First-principles data

- Mg2 N5 Ti3 (space group R-3m, No. 166): DFT-r2SCAN bulk modulus B 231 GPa
- Nb5 Pb2 Te2 Tl1 (space group P4/mmm, No. 123): r2SCAN+rVV10 bulk modulus B 58 GPa
- TlSbP2S6 (space group P21): DFT-r2SCAN bulk modulus B 16 GPa
- O5 Ta1 V1 (space group Cc, No. 9): r2SCAN+U bulk modulus B 127 GPa
- Al1 Ge1 Se1 (space group R-3m, No. 166): r2SCAN+rVV10 bulk modulus B 37 GPa
- Al11 Cu5 Li16 (space group F-43m, No. 216): DFT-r2SCAN bulk modulus B 53 GPa
- As1 Cd1 K1 (space group P6_3/mmc, No. 194): r2SCAN+rVV10 bulk modulus B 31 GPa
- K4 S3 Te3 (space group P1, No. 1): r2SCAN+rVV10 bulk modulus B 20 GPa
- In5SnO8 (space group F-43m): r2SCAN+rVV10 bulk modulus B 139 GPa
- Al2 Au2 Ba2 O5 Sr1 (space group I4/mmm, No. 139): DFT-r2SCAN bulk modulus B 98 GPa
- Co1 Ni4 Ta2 (space group C2/m, No. 12): DFT-r2SCAN bulk modulus B 225 GPa
- Ge2 Pb1 Sn1 Te4 (space group Cm, No. 8): r2SCAN+rVV10 bulk modulus B 35 GPa
- MnCoSi4 (space group Cmce): DFT-r2SCAN bulk modulus B 189 GPa
- Cu1 K5 O4 (space group Cc, No. 9): r2SCAN+U bulk modulus B 24 GPa
- Ba1 Ge4 Hf4 O20 Sr3 (space group P2, No. 3): DFT-r2SCAN bulk modulus B 113 GPa
- Ba2 Cu1 Ni2 (space group Cm, No. 8): DFT-r2SCAN bulk modulus B 29 GPa
- Ga1 Sb1 Se2 Zn2 (space group Imm2, No. 44): DFT-r2SCAN bulk modulus B 58 GPa
- Ruddlesden-Popper SrLa2Al2O7: DFT-r2SCAN bulk modulus B 177 GPa; vs observed: bulk modulus = 137 GPa
- Ga1 Ho1 Sc1 (space group Pnma, No. 62): DFT-r2SCAN bulk modulus B 69 GPa
- Ga2 Li4 Mg1 (space group R-3m, No. 166): DFT-r2SCAN bulk modulus B 32 GPa
- O13 Ti4 V2 (space group C2/c, No. 15): r2SCAN+rVV10 bulk modulus B 181 GPa
- Ag1 Hg1 Pd2 (space group I4/mmm, No. 139): DFT-PBEsol bulk modulus B 153 GPa
- Zn2TeSe (space group R3m): r2SCAN+rVV10 bulk modulus B 59 GPa
- As1 Bi1 O3 (space group P2_1/c, No. 14): r2SCAN+D4 bulk modulus B 34 GPa
- Bi1 S6 Ta3 (space group P6_3/mcm, No. 193): DFT-r2SCAN bulk modulus B 81 GPa
- Cr3Si-type triniobium aluminide: DFT-r2SCAN bulk modulus B 168 GPa; vs observed: bulk modulus = 177 GPa (powder)
- Li2Sn(OH)6·2H2O (space group P2_1/c, No. 14): r2SCAN+rVV10 bulk modulus B 49 GPa
- I1 N1 O1 W1 (space group Pnma, No. 62): r2SCAN+rVV10 bulk modulus B 46 GPa
- Ti3Se4 (space group P63/m): DFT-r2SCAN bulk modulus B 56 GPa
- Ba1 Sn19 Sr3 Zn4 (space group R3, No. 146): r2SCAN+rVV10 bulk modulus B 43 GPa
- Mo1 O6 W1 (space group Pc, No. 7): r2SCAN+U bulk modulus B 39 GPa
- Cs2HgSnTe4 (space group Fddd): r2SCAN+rVV10 bulk modulus B 13 GPa